Q: What does DFT (PBEsol) give for the Ti_Y defect in Y3ScO6 (yttrium scandium oxide) (space group R-3, #148) (on 1 of 12 sublattice sites)?
A: The total spin moment per cell is 1 Bohr magnetons and the maximum site-projected spin moment is 0.656 Bohr magnetons.

Task: estimate the DFT (PBEsol) result for the Mn_Ti defect (site 1 of 2) in Zr2Ti4CrN7 (zirconium titanium chromium nitride) (space group I4/mmm, #139) (Mn doping level: 25%) (remark: not the ground state).
Answer: electronic density of states near the Fermi level (within about 0.4 eV) 0.443 states/eV per atom, DOS spin polarization near EF -3.93 %, total spin moment per cell 5.114 Bohr magnetons and maximum site-projected spin moment 2.642 Bohr magnetons

Task: estimate the LAK result for rhombohedral sodium azide (10-10) (thickness t = 8.4 Å).
Answer: ionisation energy 4.34 eV

Task: estimate the PET-OMAD-S (machine-learned potential) result for the Sr-Pt-In compound Sr2PtIn6 (space group P-3m1, #164).
Answer: formation energy -0.47 eV per atom

Q: What does DFT (PBEsol) give for a (100)-oriented surface of Mo-Al compound Mo3Al8 (space group C2/m, #12) (thickness t = 4.5 Å)?
A: The γ_surf is 2.24 J m-2.

Q: What does r2SCAN+D3(BJ)+SOC give for barium hexafluorotitanate (11-20) (space group R-3m, #166) (thickness t = 7.4 Å) (remark: doubtful: it includes the strain energy of another functional's geometry)?
A: The γ_surf is 0.34 J m-2.

Q: What does DFT-LDA give for GaAlO3 (gallium aluminum oxide) (space group Cm, #8)?
A: The calculated max. energy gap near EF is 2.941 eV and the calculated energy gap between occupied and unoccupied states is 2.941 eV.
In experiments on GaAlO3 (alloy, R-3c), the band gap is 6.45 eV (film, XPS energy-loss onset).

Q: What does HSE12+SOC give for ZrTiAg (space group I4mm)?
A: The calculated VBM–CBM gap is 0.00 eV.

Task: estimate the MS-B86bl result for a neutral S vacancy (next to 1 Co and 3 Ni) in FeCoNi4S8 (space group I-4m2) (28-atom cell, from the pure elements) (remark: doubtful: it includes the strain energy of another functional's geometry).
Answer: defect formation energy 2.04 eV

Q: What does DFT (r2SCAN) give for the Zr_V defect in Nb-V-Mo compound Nb2VMo (space group F-43m, #216) (on 1 of 8 sublattice sites)?
A: The lattice parameter a is 6.402 Å, the ⟨dNN⟩ (dopant site, 8-fold coordination) is 2.844 Å and the volume change per atom is 1.618 %.

Task: estimate the PET-OMat-S (machine-learned potential) result for the Vac_Ir^{0} defect (site 1 of 4) in Cr-Ir-Ni compound Cr2Ir9Ni (space group P4/mmm, #123) (48 atoms per supercell, pure elements as reference).
Answer: defect formation energy 2.09 eV

Q: What does hybrid DFT (HSE06) give for Ba3Zn2NiO6 (barium zinc nickel oxide) (space group C2, #5)?
A: The B0 is 91 GPa.

Q: What does DFT (PBEsol) give for the Ag-Au-Al compound Ag3Au5Al6 (space group Amm2, #38)?
A: The mean interatomic distance between silver and its 10 nearest neighbouring atoms is 2.808 Å.

Q: What does r2SCAN+D4 give for a (101)-oriented surface of NaBeP (sodium beryllium phosphide) (space group P4/nmm, #129) (thickness t = 13.0 Å)?
A: The calculated direct gap Eg,dir is 0.984 eV.

Q: What does DFT (PBEsol) give for a neutral Rh vacancy (next to 4 Pt, 4 Rh and 4 V) in VRh2Pt (space group Ama2) (32-atom cell, from the pure elements)?
A: The defect formation energy is 2.23 eV.

Q: What does vdW-DF2 give for a (100)-oriented surface of CdNiF4 (cadmium nickel fluoride) (space group Cmmm, #65) (thickness t = 10.4 Å)?
A: The conduction band minimum below the vacuum level is 7.22 eV.

Task: estimate the DFT (PBEsol) result for the Vac_Y^{0} defect in Y2Ni4Ga3Si (yttrium nickel gallium silicide) (space group P-4m2, #115) (30 atoms/cell).
Answer: electronic density of states near the Fermi level (within about 0.4 eV) 0.631 states/eV per atom

Q: What does r2SCAN+SOC give for a (010)-oriented surface of Zr2Ta3Ge4 (zirconium tantalum germanide) (space group P21/c, #14) (thickness t = 13.9 Å) (remark: doubtful: it includes the strain energy of another functional's geometry)?
A: The γ_surf is 2.20 J m-2.

Q: What does DFT-LDA give for a (110)-oriented surface of Zr-Ag-In compound ZrAg2In (space group P4mm, #99) (thickness t = 6.8 Å) (remark: doubtful: it includes the strain energy of another functional's geometry)?
A: The γ_surf is 1.43 J m-2.

Q: What does RS-DDH give for S substituting for O in KBa2BiO (space group P2/m) (1 in 6)?
A: The calculated max. energy gap near EF is 0.814 eV and the calculated energy gap between occupied and unoccupied states is 0.814 eV.

Q: What does r2SCAN+rVV10 give for the Vac_B^{0} defect (10-fold site) in Co4B3 (cobalt boride) (space group C2/c, #15) (B-rich limit, 42-atom supercell) (remark: doubtful: it includes the strain energy of another functional's geometry)?
A: The defect formation energy is 1.10 eV.

Q: What does DFT (r2SCAN) give for the Cu_Ir defect in Sc3Ir3Ge2Si (space group P31m, #157) (on 1 of 9 sublattice sites)?
A: The lattice parameter a is 6.658 Å, the lattice constant c is 3.763 Å, the ⟨dNN⟩ (dopant site, 12-fold coordination) is 2.824 Å and the volume change per atom is -0.029 %.

Task: estimate the SevenNet-l3i5 (machine-learned potential) result for Nb2MoW3Cr2N4 (space group I4mm).
Answer: frequency of the highest optical mode at Γ in the computed cell 792.2 cm-1 and mixing enthalpy with respect to P4mm NbMo2CrN2 and P4mm NbW2CrN2 2.871 meV/atom

Q: What does DFT (r2SCAN) give for Zn4SSe3 (11-20) (space group P3m1, #156) (thickness t = 7.9 Å)?
A: The γ_surf is 0.38 J m-2.

Q: What does DFT (r2SCAN) give for the (100) surface of TiFe2Co5 (space group I4/mmm) (3.9 Å film) (remark: doubtful)?
A: The γ_surf is 2.35 J m-2.

Task: estimate the DFT (r2SCAN) result for a (100)-oriented surface of Y2Cu2O5 (yttrium copper oxide) (space group C2/m, #12) (thickness t = 22.9 Å).
Answer: electronic density of states near the Fermi level (within about 0.2 eV) 0.288 states/eV per atom

Q: What does GFN1-xTB (tight binding) give for the Sb_S defect (site 2 of 6) in NbWS3Se (space group P3m1, #156) (on 1 of 24 sublattice sites) (remark: doubtful: the cells may differ in a second way, such as a distortion that only some of them made, so their differences needn't come from the stated change)?
A: The electronic density of states near the Fermi level (within about 0.4 eV) is 0.587 states/eV per atom.

Task: estimate the DFT (PBEsol) result for Cd substituting for In in Pd2InGa (space group P63/mmc) (1 in 8).
Answer: electronic density of states near the Fermi level (within about 0.4 eV) 0.321 states/eV per atom

Q: What does PET-OMat-S (machine-learned potential) give for HfTaSb2 (hafnium tantalum antimonide) (space group P21, #4)?
A: The mean atomic volume is 21.2 Å³ per atom.

Task: estimate the HSE06+D3(BJ) result for SbTeBr (space group P3m1, #156).
Answer: electron band mass 0.19 m_e

Task: estimate the PET-OMat-S (machine-learned potential) result for the (111) surface of Cs2UBr6 (space group Fm-3m) (19.1 Å film).
Answer: γ_surf 0.03 J m-2

Task: estimate the DFT (PBEsol) result for the Bi_Nb defect in A15 Nb3Ir (on 1 of 24 sublattice sites).
Answer: energy of substitution 1.71 eV